hexagonal Zn3Cu (P6_3/mmc, No. 194) by r2SCAN+rVV10 => volume per atom 13.1 Å³/atom
monoclinic Bi2Si2O7 (C2/m, No. 12), at 12 GPa by r2SCAN+D3(BJ) => volume per atom 11.7 Å³/atom
LaAu3Cu2 (P6/mmm) by PBEsol => volume per atom 18.3 Å³/atom
orthorhombic niobium (Fddd, No. 70), at 9 GPa by GFN1-xTB (tight binding) => volume per atom 17.9 Å³/atom; vs expt.: Nb (Im-3m) at ambient pressure: volume = 18.07 Å³/atom (diffraction)
rhombohedral CsAg2RhF6 (R-3, No. 148) by PET-OMat-S (machine-learned potential) => volume per atom 18.5 Å³/atom
orthorhombic BeCdO2 (Pmc2_1, No. 26) by M06-SX (remark: doubtful: the cell isn't fully relaxed) => volume per atom 10.5 Å³/atom
CaZnAl (C2/m) by r²SCAN => volume per atom 21.5 Å³/atom
C11b Ti2Pd by HSE06 => volume per atom 15.8 Å³/atom; vs expt.: volume = 16.00 Å³/atom (diffraction)
tetragonal KAg2PTe4 (I-42m, No. 121) by r²SCAN => volume per atom 32.5 Å³/atom
Sr2ScO3Cl (P4/nmm), +1.5% uniaxial strain along [110] by PBEsol => volume per atom 16.5 Å³/atom
hexagonal tantalum nitride (P6_3/mmc, No. 194) by PET-OMat-S (machine-learned potential) => volume per atom 10.7 Å³/atom; vs expt.: volume = 9.89 Å³/atom (diffraction)
hexagonal silicon diselenide (P6_322, No. 182) by rev-vdW-DF2 => volume per atom 34.9 Å³/atom; vs expt.: SiSe2 (Ibam): volume = 28.25 Å³/atom (diffraction)
PdAuCu2 (R3m) by r2SCAN+rVV10 => volume per atom 13.9 Å³/atom
tetragonal Rb2MgCdAs2 (P-4m2, No. 115) by PET-OMAD-S (machine-learned potential) => volume per atom 28.2 Å³/atom
Ni2In-type MnCoGe by PBEsol => volume per atom 11.7 Å³/atom
tetragonal SrRhGeSi2 (I4mm, No. 107) by SCAN+rVV10 => volume per atom 18.4 Å³/atom
monoclinic La2AuZnAg2 (Cm, No. 8) by PBEsol => volume per atom 22.9 Å³/atom
cubic Ba2ZnIn (Fm-3m, No. 225) by SCAN+rVV10 => volume per atom 35.6 Å³/atom
monoclinic LuSbI6 (C2, No. 5), +2% biaxial strain in the (001) plane by r2SCAN+D3(BJ) => volume per atom 43.2 Å³/atom
rhombohedral RbK2LuBr6 (R3, No. 146) by B1WC => volume per atom 38.6 Å³/atom
Pb3O4 (Pbam), +1.5% biaxial strain in the (100) plane by PET-OMat-S (machine-learned potential) => volume per atom 18.2 Å³/atom; vs expt.: unstrained Pb3O4 (P42/mbc): volume = 18.20 Å³/atom (293 K, diffraction)
VTe2 (P-3m1) by BEEF-vdW (remark: doubtful: it relaxed to a cell whose proportions differ from the given one's by over 8%) => volume per atom 27.4 Å³/atom; vs expt.: VTe2 (C2/m): volume = 24.47 Å³/atom (diffraction)
Cd2ZnSe3 (I-4m2), at 6 GPa by r²SCAN => volume per atom 24.5 Å³/atom
monoclinic SrMgAsO4F (C2/c, No. 15) by SevenNet-l3i5 (machine-learned potential) => volume per atom 13.6 Å³/atom
monoclinic NbW2S4Te2 (Cm, No. 8) by HSE06+D3(BJ) => volume per atom 19.1 Å³/atom
rhombohedral ZnCd5O6 (R32, No. 155) by PET-OMat-S (machine-learned potential) => volume per atom 15.4 Å³/atom
Cd3Pt4Zn (I4/mmm) by optPBE-vdW => volume per atom 17.1 Å³/atom
hexagonal LiIBr2 (P6_3/mmc, No. 194) by r²SCAN => volume per atom 31.5 Å³/atom
rhombohedral cesium hexafluoroaurate (R-3m, No. 166), +1% biaxial strain in the (0001) plane by PBEsol+D3(BJ) => volume per atom 18.1 Å³/atom
cubic ZrCoZnIn (F-43m, No. 216) by r2SCAN+rVV10 => volume per atom 16.0 Å³/atom
rhombohedral ZrFe4Co (R3m, No. 160) by r²SCAN => volume per atom 13.4 Å³/atom
rhombohedral InGa2BN4 (R3m, No. 160) by GFN1-xTB (tight binding) => volume per atom 11.9 Å³/atom